{"compound": "Ti2PbBaO6", "space_group": "I4mm, no. 107", "system": "substitutional copper on the lead site (CuPb), on 1 of 4 sublattice sites", "method": "PBEsol", "lattice parameter along the a axis [angstrom]": 5.518, "unit-cell parameter c [angstrom]": 8.521, "mean dopant-site bond length (CN = 8) [angstrom]": 2.424, "change in cell volume per atom [%]": 2.264}
{"compound": "scandium orthoaluminate", "space_group": "C2/m, no. 12", "system": "(001) slab, thickness t = 6.4 Å", "method": "PBE", "mean nearest-neighbor separation [angstrom]": 1.934, "distance between the top and bottom atomic planes of the slab [angstrom]": 4.198, "minimum distance between any two atoms [angstrom]": 1.821}
{"compound": "Hf2CSn MAX phase", "space_group": "P63/mmc, no. 194", "method": "PBEsol", "DOS near E_F (about ±0.4 eV) [states/eV per atom]": 0.352}
{"compound": "PtPdTe2", "space_group": "P21/m, no. 11", "method": "LAK", "DOS near E_F (about ±0.4 eV) [states/eV per atom]": 0.458}
{"compound": "Ga2AlAs2Sb", "space_group": "P3m1", "system": "(11-20) surface, 8.2 Å film", "method": "HSE06", "electron affinity (EA) [eV]": 3.80}
{"compound": "GaAlP2", "space_group": "R3m", "system": "neutral Ga vacancy, 28-atom cell", "method": "PBE", "remark": "doubtful: the moment doesn't fit the electron count, so bands are partly filled on this k-mesh", "cell spin magnetic moment [Bohr magnetons]": 1.672, "highest spin moment of any atom [Bohr magnetons]": 0.210}
{"compound": "Al3CuCoIr", "space_group": "P4mm, no. 99", "system": "neutral cobalt on the aluminum site (CoAl) (next to 6 Al, 4 Co and 4 Ir), 24-atom simulation cell", "method": "LDA", "remark": "doubtful", "cell spin magnetic moment [Bohr magnetons]": 3.774}
{"compound": "GeI2", "space_group": "R-3m", "system": "sheet, 2 layers", "method": "PBE0@PBE", "calculated E_g^dir [eV]": 3.594, "expt.": "bulk GeI2 (P-3m1): band gap 2.59 eV (optical measurement)"}
{"compound": "Ti3NbSi2Ge2", "space_group": "Pmmm, no. 47", "method": "PET-OMat-S (machine-learned potential)", "E_form [eV atom⁻¹]": -0.45}
{"compound": "PdPtGeSi", "space_group": "Pmn21, no. 31", "system": "substitutional bismuth on the silicon site (BiSi), dopant: Bi, 25%", "method": "r2SCAN", "DOS near E_F (about ±0.4 eV) [states/eV per atom]": 0.309}
{"compound": "NbTiCN", "space_group": "R3m, no. 160", "system": "(11-20) slab, thickness t = 7.7 Å", "method": "vdW-DF-C09", "vacuum work function [eV]": 3.50}
{"compound": "ordered Cd0.2Zn0.8S", "space_group": "I-4m2, no. 119", "system": "(100) slab, thickness t = 3.9 Å", "method": "PBE", "mean nearest-neighbor separation [angstrom]": 2.289, "distance between the top and bottom atomic planes of the slab [angstrom]": 2.488, "minimum distance between any two atoms [angstrom]": 2.264}
{"compound": "Ga2CrMn", "space_group": "Fm-3m, no. 225", "system": "(110) slab, thickness t = 8.2 Å", "method": "LDA", "γ_surf [J m-2]": 1.81}
{"compound": "ZnAl7Th4", "space_group": "C2221, no. 20", "system": "dopant pair: middle", "method": "PET-OMat-S (machine-learned potential)", "pair interaction energy (negative = attractive) [eV]": 0.015}
{"compound": "SnNbTi2Sr4O12", "space_group": "I4/mmm, no. 139", "method": "PBE", "total magnetic moment per atom [μB per atom]": 0.03}
{"compound": "4H-tin(IV) sulfide", "system": "2D sheet, thickness 1 layer", "method": "HSE06@PBE", "calculated E_g^dir [eV]": 2.676, "expt.": "bulk SnS2 (CdI2 type, P-3m1): smallest direct gap 2.88 eV (single crystal, forbidden direct transitions, optical absorption)"}
{"compound": "SnSb2Te4", "space_group": "R-3m, no. 166", "system": "2D sheet, 2-layer", "method": "rev-vdW-DF2", "calculated band gap E_g [eV]": 0.34}
{"compound": "CoRh", "space_group": "P63/mmc, no. 194", "system": "(10-10) slab, thickness t = 6.8 Å", "method": "PET-OMat-S (machine-learned potential)", "γ_surf [J m-2]": 2.00}
{"compound": "CoFe", "space_group": "P-6m2", "system": "(11-20) surface, 6.1 Å film", "method": "r2SCAN", "remark": "doubtful", "vacuum work function [eV]": 4.45}
{"compound": "Ge7C", "space_group": "P3m1, no. 156", "system": "neutral missing carbon atom (VC), 32-atom simulation cell", "method": "PBEsol", "DOS near E_F (about ±0.4 eV) [states/eV per atom]": 0.199}
{"compound": "WGe2", "space_group": "I4/mmm", "method": "r2SCAN", "DOS near E_F (about ±0.2 eV) [states/eV per atom]": 0.210, "average electron speed at the Fermi level [10⁵ m/s]": 4.678}
{"compound": "SnCu3", "space_group": "P63/mmc, no. 194", "system": "(0001) slab, thickness t = 8.5 Å", "method": "r2SCAN", "DOS near E_F (about ±0.2 eV) [states/eV per atom]": 0.270}
{"compound": "NbSSe", "space_group": "P63mc, no. 186", "system": "2D sheet, thickness 1 layer", "method": "LDA", "total density of states (TDOS) at E_F [states/eV per atom]": 0.952}
{"compound": "rock-salt PbSe", "space_group": "Fm-3m", "method": "rVV10+SOC", "volume [Å3/atom]": 30.2, "expt.": "volume 28.45 Å³/atom (120 K, diffraction)"}
{"compound": "FeNi", "space_group": "Pmma, no. 51", "method": "PBEsol", "DOS near E_F (about ±0.2 eV) [states/eV per atom]": 0.882, "average electron speed at the Fermi level [10⁵ m/s]": 2.987, "spin polarization near the Fermi level [%]": -49.54, "highest spin moment of any atom [Bohr magnetons]": 2.522, "expt.": "FeNi (alloy, Fm-3m): ordered moment 2.6 μB (for Fe, neutron diffuse scattering)"}
{"compound": "calcium disilicide", "system": "(11-20) thin film, approximately 10 Å thick, with Sr on the outermost Ca sites", "method": "PBEsol", "vacuum work function [eV]": 3.50}
{"compound": "GeSc2Se2Te2", "space_group": "Imm2, no. 44", "method": "PBEsol", "volume [Å3/atom]": 25.4}
{"compound": "Zn2CdSe3", "space_group": "P63mc, no. 186", "system": "(10-10) slab, thickness t = 3.5 Å", "method": "r2SCAN", "E_vac − E_VBM [eV]": 5.78}
{"compound": "W4InScCu2O16", "space_group": "C2, no. 5", "method": "PBE", "reciprocal of the direction-averaged inverse hole effective mass [m_0]": 2.039}
{"compound": "SnPbSe2", "space_group": "P1, no. 1", "system": "neutral selenium on the lead site (SePb) (site 3 of 3), pure-element reservoirs, 24-atom supercell", "method": "PET-OMAD-S (machine-learned potential)", "formation energy E_f [eV]": 1.92}
{"compound": "Pt3CoSi4", "space_group": "Pm, no. 6", "method": "r2SCAN", "DOS near E_F (about ±0.4 eV) [states/eV per atom]": 0.242}
{"compound": "ordered Ga0.5In0.5As0.5Sb0.5", "space_group": "Pmm2, no. 25", "system": "substitutional germanium on the gallium site (GeGa), dopant: Ge, 12.5%", "method": "PBE", "calculated energy of the lowest unoccupied state relative to the highest occupied state [eV]": 0.000}